Computed values

Al2ZrO5 [Cmcm, No. 63] by r2SCAN -> degree of elongation of the equilibrium particle shape 1.1, Wulff shape flatness 1.17, percentage area of the main crystallographic form in the equilibrium habit 66 %, Wulff-averaged surface energy 1.09 J m⁻², formation energy of a 5-nanometer particle -3.255 eV/atom, sphericity of the equilibrium crystal shape 0.842
CdGeO3 ilmenite [R-3] by r2SCAN -> r2SCAN-calculated ε_inf 4.20
Cu3VTe2Se2 [Cmm2] by r²SCAN+rVV10 -> incompressibility 40 GPa
TiGe8As7Te20 [P1, No. 1] by r²SCAN+rVV10 -> volume 27.5 Å3/atom
Gd24ScGa7O48 [Cm, No. 8] by r2SCAN (remark: the magnetic order is undecided) -> largest atomic magnetic moment 6.87 μ_B, magnetisation μ0M 0.00 T, energy of the lowest non-ferromagnetic order relative to the ferromagnetic state -3 meV per magnetic atom
calcio-olivine (calcium orthosilicate) by r2SCAN -> magnetic moment per atom 0.00 μ_B/atom
Pd16C [Im-3m, No. 229], spin-restricted by r2SCAN -> volumetric mass density 11.53 g cm⁻³, cohesive energy of the solid 4.27 eV/atom, D(EF) 1.567 per eV per atom
RbScO2 [P63/mmc] by HSE06 -> volume 14.6 Å3/atom [observed: volume 14.63 Å³/atom (diffraction)]